tetragonal MnV2O4 in I41/a, tetragonal; PBEsol+U, of the electrons alone, at long wavelengths; index of refraction 2.406; refractive index anisotropy (Δn) 0.092
Ca3O(CN2)2 in P-3m1; r2SCAN, of the electrons alone; index of refraction 1.819; refractive index anisotropy (Δn) 0.356
tetragonal RbCdCl3 in P4/mmm, tetragonal; r2SCAN, of the electrons alone, at long wavelengths; index of refraction 1.764; refractive index anisotropy (Δn) 0.051; vs experiment: RbCdCl3 (Pnma): refractive index = 1.694 (powder, at 589 nm, least principal value, grain immersion in white light)
tetragonal NaBeP in P4/nmm, tetragonal; r2SCAN, of the electrons alone, at long wavelengths; index of refraction 2.580; refractive index anisotropy (Δn) 0.289
monoclinic CsBiO2 in P21/c, monoclinic; r2SCAN, of the electrons alone; index of refraction 1.992; refractive index anisotropy (Δn) 0.178
hexagonal LiTaO2 in P63/mmc, hexagonal; r2SCAN, of the electrons alone; index of refraction 2.715; refractive index anisotropy (Δn) 1.156
hexagonal TaI3Br2 in P63/mmc, hexagonal; r2SCAN, of the electrons alone, at long wavelengths; index of refraction 1.990; refractive index anisotropy (Δn) 0.037
tetragonal SrHgF4 in I41/amd, tetragonal; r2SCAN, of the electrons alone; index of refraction 1.638; refractive index anisotropy (Δn) 0.014
monoclinic Na3ScO2(N3)2 in C2/m, monoclinic; r2SCAN, of the electrons alone, at long wavelengths; index of refraction 1.688; refractive index anisotropy (Δn) 0.169
Pb3(CO3)2F2 in C2; r2SCAN, of the electrons alone, at long wavelengths; index of refraction 1.919; refractive index anisotropy (Δn) 0.179
AlPO4-34; r2SCAN, of the electrons alone, at long wavelengths; index of refraction 1.300; refractive index anisotropy (Δn) 0.001; vs experiment: AlPO4 (berlinite, P3121): refractive index = 1.524 (at 589 nm)
monoclinic AgBrCl in C2/m, monoclinic; r2SCAN, of the electrons alone; index of refraction 2.473; refractive index anisotropy (Δn) 1.227
orthorhombic CaLu2O4 in Cmcm, orthorhombic; PBEsol, of the electrons alone, at long wavelengths; index of refraction 2.087; refractive index anisotropy (Δn) 0.120
SrTa2O6 in P63/mcm; r2SCAN, of the electrons alone; index of refraction 1.934; refractive index anisotropy (Δn) 0.292
RbTaF6 in Fm-3m; r2SCAN, of the electrons alone, at long wavelengths; index of refraction 1.287; refractive index anisotropy (Δn) 0.000
L-SbOF in Pnma; r2SCAN, of the electrons alone, at long wavelengths; index of refraction 1.964; refractive index anisotropy (Δn) 0.322